Calculated properties

According to r2SCAN, Au substituting for Pd in MgRh2PdB in P2/m (1 in 6) has a substitutional energy of 0.37 eV.
At the r2SCAN+SOC level, Mg-site Ba (12-fold site) in anticotunnite Mg₂Si (1 out of 16) (remark: doubtful: it includes the strain energy of another functional's geometry) shows a substitutional energy of 0.85 eV.
According to r2SCAN+SOC, a neutral Ta-on-Nb antisite (site 1 of 3) in TaNb7 in I4/mmm (32-atom cell) has an electronic density of states near the Fermi level (within about 0.4 eV) of 1.373 states/eV per atom.
When HfSe3 (P21/m) is measured, a = 5.379 Å (295 K, powder X-ray diffraction, on the paper's own axes). According to r2SCAN+rVV10, HfSe3 in P21/m has an a-axis lattice constant of 5.404 Å, a unit-cell parameter b of 3.726 Å, a unit-cell edge length c of 9.463 Å and a β angle of the conventional unit cell of 97.63 deg.
At the mBEEF level, a neutral Nb monovacancy (site 1 of 2) in Nb-Mo-Ir-Al compound Nb₂Mo₄IrAl in Pm (32-atom supercell) shows an electronic density of states near the Fermi level (within about 0.4 eV) of 0.893 states/eV per atom.
At the HSE06 level, the (110) surface of Sc2RuBi in P4/mmm (4.6 Å film) shows an electronic density of states near the Fermi level (within about 0.2 eV) of 0.548 states/eV per atom.
At the r2SCAN+D3(BJ) level, ordered HfSe₁.₅Te₀.₅ in Pm shows an average volume per atom of 26.9 Å³/atom.
According to PBEsol, Zn-site Cd in Ba-Sr-Zn compound BaSr₂Zn in C2/m (1 out of 8) has an electronic density of states near the Fermi level (within about 0.4 eV) of 1.008 states/eV per atom.